DFT results

| crystal | symmetry | case | method | result | experimental value |
|---|---|---|---|---|---|
| YVO4 | I41/amd | - | PET-MAD-S 1.6 (machine-learned potential) | mean atomic volume 13.3 Å^3/atom | volume = 13.28 Å³/atom (diffraction) |
| SrCoO6Br | P312 | -0.5% axial strain in the [0001] direction | GLLB-SC | calculated bandgap 2.23 eV | - |